Computed values

* NbCd3 in Pm-3m, cubic, (111) slab, 12.2 Å slab: r2SCAN E_vac − E_F 4.13 eV
* In2SeS, Sb-on-Se substitution in a sheet, 11.1% Sb-doped: HSEsol (remark: doubtful: the step to a band edge, which was taken from another method's bands, may not hold here) electron affinity (EA) 5.99 eV
* palladium: PBE volume per atom 15.3 Å3/atom [experiment: volume 14.71 Å³/atom (diffraction)]
* Sn2SSe3 in Pc, monoclinic, 2D slab, N = 2 layers: optB88-vdW (remark: doubtful) ionization energy 6.24 eV